Computed values

Compound & Symmetry & System & Method & Remark & Result & observed \\
\hline
Ti₂AlC MAX phase & P6₃/mmc & - & DFT-r2SCAN & - & electrical resistivity due to phonon scattering at 300 K in the direction of highest conductivity, calculated with r²SCAN 8.45 μΩ cm; r2SCAN electrical resistivity anisotropy ratio (max/min) 3.92; phonon contribution to the resistivity at 77 K (Ziman formula, r2SCAN meta-GGA) 0.66 μΩ cm; temperature coefficient of the phonon-limited resistivity at 300 K in r2SCAN 0.449 % per K; Drude relaxation time at 300 K 27.8 fs; ħω_p (r²SCAN) 3.95 eV & - \\
NaAuTe & Cmcm & - & r2SCAN+rVV10 & - & frequency of the lowest Γ-point optical mode -20 cm^-1; frequency of the highest optical mode at the Γ point (LO–TO splitting included) 200 cm^-1 & - \\
tetragonal (H₃O)ReO₄ & P4₁ & - & r2SCAN+rVV10 & - & net magnetization 0.00 μ_B/atom & - \\
rhombohedral Li₂NiAsH & R3m & - & DFT-r2SCAN & - & average volume per atom 13.1 A^3/atom & - \\
tetragonal LaHoO₂Te & P4/nmm & - & DFT-r2SCAN & 4f levels left out & theoretical Eg^dir 2.48 eV & - \\
orthorhombic InSiP₂N₅ & P2₁2₁2₁ & - & DFT-r2SCAN & - & mass per unit volume 4.32 g/cm3; cohesion energy 4.71 eV per atom & - \\
tetragonal PbSnSeS & P4mm & - & HSE06 with spin-orbit coupling & - & theoretical VBM–CBM gap 0.00 eV & - \\
delta3-molybdenum mononitride & - & - & DFT-r2SCAN & - & mass per unit volume 9.09 g/cm3; cohesion energy 5.72 eV per atom; DOS at the Fermi level 0.34 per eV per atom & MoN (hexagonal): density = 9.2 g/cm³ (298 K) \\
orthorhombic Ba₂LaVO₆ & Cmc2₁ & - & DFT-PBEsol & - & net magnetization 0.00 μ_B/atom & - \\
cubic ZrHg₃ & Pm3̄m & - & r2SCAN+rVV10 & - & average volume per atom 21.0 A^3/atom & volume = 20.79 Å³/atom (diffraction) \\
monoclinic B₄P₄N₄Se₃ & Cm & - & DFT-HSE06 & - & theoretical Eg^dir 3.09 eV & - \\
orthorhombic NaIrO₃ & Cmcm & wavelength: 633, thickness: 10 & PBEsol, from the optical spectrum & - & plasma frequency ωp of the free electrons 2.97 eV & - \\
Pb2ThO4 & I4/mmm & - & DFT-r2SCAN & - & electronic contribution to the dielectric constant from r2SCAN 4.95 & - \\
cubic ordered Na₀.₅Li₀.₅Au₂ & F4̄3m & - & phonons alone in PBEsol, at 300 K & - & electron λ_mfp(300 K) 13.4 nm & - \\
orthorhombic lead selenate & Pmn2₁ & - & DFT-r2SCAN & - & net magnetization 0.00 μ_B/atom & - \\
rhombohedral MgPdF₆ & R3̄ & temperature: 300 & Boltzmann equation in PET-MAD, on a structure that the potential relaxed and DFT didn't & - & directionally averaged lattice contribution to the thermal conductivity at 300 K (MLFF + BTE) 9.63 W m⁻¹ K⁻¹; MLIP-BTE lattice thermal conductivity κL in the best-conducting direction at 300 K 11.96 W m⁻¹ K⁻¹; lattice thermal conductivity along the least conductive direction at 300 K (BTE, machine-learned potential) 8.47 W m⁻¹ K⁻¹; highest-to-lowest directional ratio of lattice thermal conductivity κl at 300 K obtained by solving the BTE with a machine learning potential (MLP) 1.41; isotropic average of κl at 300 K in the absence of isotopic disorder (MLFF-based Boltzmann transport calculation) 9.70 W m⁻¹ K⁻¹; avg. phonon linewidth/frequency (300 K, BTE, ML potential) 1.9 % & - \\